compound  space group  system  experimental value  method  remark  result
KNaVMoO6  P4/nmm, No. 129  -  -  r2SCAN  the magnetic order is undecided  maximum local moment m_max 0.30 μ_B; magnetic polarization J 0.00 T; magnetic energy difference ΔE = E_other − EFM (lowest-energy other order) -4 meV per magnetic atom
LiSnBr3  R3c  -  -  AFQMC on cohesion (with the RPA's size correction)  -  cohesive energy from auxiliary-field quantum Monte Carlo 3.10 eV per atom; correlation share of E_coh 39 %
Ag3Sn6As  P21/m, No. 11  -  -  r2SCAN  -  atomic volume 29.2 Å³/atom
(101) Ba4Mn2TaSbO11F surface  I4mm, No. 107  -  -  r2SCAN  -  E_surf 1.13 J/m2
Cr2CoP3  Pnma, No. 62  double counting: fixed, bands: pbesol, kelvin: 600  -  PBEsol+DMFT at 600 K with a fixed double counting  -  relative DMFT spectral weight of the magnetic ions at the poorer gap edge (taken as 0 for no gap or a gap set by a wide band) 0.00 %
BiNbO4  Cc, No. 9  -  BiNbO4 (P-1): volume = 13.55 Å³/atom (diffraction)  r2SCAN  -  atomic volume 18.2 Å³/atom
Ca2Cu2Te3  P-3m1  -  -  r2SCAN  -  density ρ 5.23 g/cm3; energy relative to competing phases 93 meV atom⁻¹; cohesive energy per atom 3.72 eV per atom
Al3CrO6  R-3, No. 148  -  -  r2SCAN+U  -  formation energy per atom -3.13 eV per atom
AcAgPo2  R-3m, No. 166  -  -  r2SCAN+rVV10  -  density ρ 8.90 g/cm3; energy relative to competing phases 196 meV atom⁻¹; cohesive energy per atom 3.84 eV per atom
Cu2NiCl6  C2/m  (001) surface  -  r2SCAN+U  -  IP 7.23 eV
TaRh3Ge  Cmmm, No. 65  -  -  r2SCAN  -  density ρ 12.76 g/cm3; cohesive energy per atom 6.13 eV per atom; density of states at the Fermi level 0.389 per eV per atom
Fe3O4  C2/m, No. 12  -  Fe3O4 (Fd-3m): ordered moment = 3.82 μB (for Fe, A site, polarized neutron diffraction), saturation magnetisation = 0.603 T (bulk value)  r2SCAN+U  -  maximum local moment m_max 3.92 μ_B; magnetic polarization J 0.61 T; magnetic energy difference ΔE = E_other − EFM (lowest-energy other order) -183 meV per magnetic atom